First-principles data

NaAuGe [Imm2, orthorhombic]
functional: DFT (r2SCAN)
lattice parameter a: 4.429 angstrom
b lattice parameter: 7.228 angstrom
unit cell dimension c: 7.550 angstrom
observed: a = 4.422, b = 7.238, c = 7.531 Å (diffraction, on the paper's own axes)

HfZn₃Ga₃ [R3̄m, rhombohedral], Ni_{Zn} center, Ni doping level: 16.7%
functional: DFT (r2SCAN)
lattice parameter a: 5.484 angstrom
unit cell dimension c: 14.09 angstrom
average bond length at the dopant site (10 nearest neighbors): 2.686 angstrom
relative change in volume per atom: -1.626 %

Ca2LaAg2Ge2, (11-20) film, about 11 Å thick (on the ordered crystal's own axes), with Li for the outermost Ag
functional: DFT (PBEsol)
density of states within about 0.2 eV of the Fermi energy: 0.489 states/eV per atom

barium orthosilicate (Ba₂SiO₄) [P2₁/m, monoclinic], (010) surface plane, 5.7-Å-thick slab
functional: hybrid DFT (HSE06)
conduction band minimum below the vacuum level: 0.98 eV

SrCrF₄ [I4/mcm, tetragonal], neutral Srᵢ center, supercell size: 24 atoms
functional: DFT (PBEsol)
total magnetic moment per cell: 18 Bohr magnetons

Zr₃InC [C2/m, monoclinic], (100) surface plane, 9.7-Å-thick slab
functional: r²SCAN+SOC
density of states within about 0.2 eV of the Fermi energy: 0.719 states/eV per atom

BaNi2SnSb [P4/nmm], neutral Sb vacancy, 30-atom cell
functional: DFT (r2SCAN)
average outward movement of the atoms coordinating the defect site: 0.580 angstrom
maximum host-atom displacement: 0.655 angstrom

Ti₂MoCu [Fm3̄m, cubic], (110) surface plane, 4.3-Å-thick slab
functional: HSEsol
remark: doubtful: it includes the strain energy of another functional's geometry
surface energy γ: 2.29 J/m²

Pb₃Cd₃S₅Se [P1, triclinic]
functional: DD-r²SCANH
calculated widest band gap in the vicinity of the Fermi level: 1.583 eV
calculated gap between the highest occupied and lowest unoccupied levels: 1.583 eV

Y₃Zn₂Al₇ [R3̄m, rhombohedral], neutral Al_{Zn} center, supercell size: 48 atoms
functional: hybrid DFT (HSE06)
remark: doubtful
density of states within about 0.4 eV of the Fermi energy: 0.284 states/eV per atom

Yb₄Rh₇Ge₆ [Im3̄m, cubic], neutral V_{Rh} center (4-fold site), 34-atom supercell, referenced to the pure elements
functional: DFT (PBEsol)
remark: doubtful
ΔE_f: 1.80 eV

NiCu₆ [C2/m, monoclinic], (001) surface plane, 7.5-Å-thick slab
functional: DFT (PBEsol)
surface energy γ: 1.95 J/m²